Computed values

formula & space group & case & method & remark & result & experiment \\
\hline
PdTaTiHf & P4mm & - & r2SCAN+SOC & - & DOS near E_F (about ±0.2 eV) 0.860 states/eV per atom; Fermi velocity averaged over the Fermi surface 3.915 10⁵ m/s & - \\
inverse trirutile V2WO6(001) surface & - & slab thickness = 17.2 Å & DFT-HSE06 & doubtful: the cells may differ in a second way, such as a distortion that only some of them made, so their differences needn't come from the stated change & electron affinity (EA) 3.66 eV & - \\
α-quartz silicon dioxide & P3_221 & Bi(Si) defect, substituted fraction x = 1/9 & DFT-r2SCAN & - & c 5.404 angstrom; ⟨d_NN⟩ (dopant site, 4-fold coordination) 2.090 angstrom; per-atom volume change ΔV/V_0 7.954 % & - \\
CuSrF4 & I4/mcm & S(F) defect, substituted fraction x = 1/16 & r2SCAN+D3(BJ) & - & calculated width of the largest electronic gap close to E_F 2.815 eV; calculated E_LUMO − E_HOMO 0.689 eV & - \\
Zn4HgS2Te3(010) surface & Cm & slab thickness = 6.2 Å & PET-OMat-S (machine-learned potential) & - & γ_surf 0.21 J/m^2 & - \\
Sn2Te3 & R-3m & 2D slab, number of layers: 1 & r2SCAN+rVV10+SOC & doubtful & E_vac − E_F 4.90 eV & - \\
tantalum diselenide (TaSe2) & Cmce & - & TM & - & DOS near E_F (about ±0.4 eV) 0.670 states/eV per atom & - \\
ordered GaP0.75Sb0.25(010) surface & Cm & slab thickness = 7.9 Å & DFT-HSE06 & - & VBM depth below vacuum 5.54 eV & - \\
NiTiSrAs2(100) surface & I-4m2 & slab thickness = 7.9 Å & DFT-r2SCAN & - & DOS near E_F (about ±0.2 eV) 0.647 states/eV per atom & - \\
calcite-type ferric borate & - & neutral B(Fe) defect, supercell of 40 atoms & DFT-HSE06 & - & calculated width of the largest electronic gap close to E_F 3.518 eV; calculated E_LUMO − E_HOMO 3.518 eV; total magnetic moment per cell 5 Bohr magnetons; max. atomic spin moment m_s 4.246 Bohr magnetons & - \\
scandium monosulfide (ScS) & P6_3/mmc & (10-10)-oriented surface, slab thickness = 6.1 Å & SCAN+rVV10 & - & DOS near E_F (about ±0.2 eV) 0.507 states/eV per atom & - \\
GaCo4Sc5(110) surface & P4/mmm & slab thickness = 8.8 Å & DFT-HSE06 & doubtful & spin polarisation in the vicinity of the Fermi level -12.39 % & - \\
Ca4PBr5 & C2/m & (010) surface, 6.2 Å film & MGGAC & - & VBM depth below vacuum 4.31 eV & - \\
Zn3Fe4(101) surface & I4/mmm & slab thickness = 8.6 Å & DFT-HSE06 & doubtful & E_vac − E_F 3.71 eV & - \\
digallium pentatelluride (Ga2Te5) & I4/m & Ni(Ga) defect, substituted fraction x = 1/8 & DFT-PBEsol & doubtful & substitution energy 1.72 eV & - \\
NpOSe & P4/nmm & Sb(Se) defect, substituted fraction x = 1/8 & DFT-HSE06 & - & total magnetic moment per cell 25.7 Bohr magnetons; max. atomic spin moment m_s 2.990 Bohr magnetons & - \\
NaK2SbO4 & I-4 & - & HISS+SOC & - & conduction-band effective mass 0.50 m₀ & - \\
CrRb2F5 & P4/mmm & neutral V(F) defect (5-fold site), supercell of 32 atoms & DFT-PBEsol & - & total magnetic moment per cell 1 Bohr magnetons; max. atomic spin moment m_s 2.974 Bohr magnetons & - \\
Al2Ni3 & Fdd2 & - & EAM (force field) & without LO-TO splitting & highest Γ-point phonon frequency 419 cm^-1 & - \\
NiRb2S2(100) surface & Immm & slab thickness = 10.3 Å & DFT-r2SCAN & - & calculated VBM–CBM gap 0.18 eV & - \\
Nb2Mo2O11 & R-3m & sheet, 1 layer & MS2 & - & conduction-band effective mass 0.59 m₀ & - \\
Ga2Mg & I4/mmm & Zn(Mg) defect, substituted fraction x = 1/9 & DFT-PBEsol & - & DOS near E_F (about ±0.4 eV) 0.388 states/eV per atom & - \\
Cr5Ba5O14 & P-3m1 & - & TASK & not the ground state & max. atomic spin moment m_s 2.914 Bohr magnetons & ordered moment = 2.1 μB (5-layer polytype, for Cr, 5 K, neutron powder diffraction) \\
AlGaBAs3(010) surface & Imm2 & slab thickness = 11.3 Å & DFT-r2SCAN & - & VBM depth below vacuum 4.89 eV & - \\